C4H5NO3 (P212121): theory against experiment

Volume: calculated: r²SCAN+D3(BJ) 9.005 Å³/atom; r²SCAN+rVV10 8.84 Å³/atom; rVV10 9.069 Å³/atom; HSE06+D3 9.25 Å³/atom; SevenNet-0+D3(BJ) (machine-learned potential) 9.077 Å³/atom | expt.: 9.41 Å³/atom (133 K, diffraction); 9.60 Å³/atom (295 K, diffraction)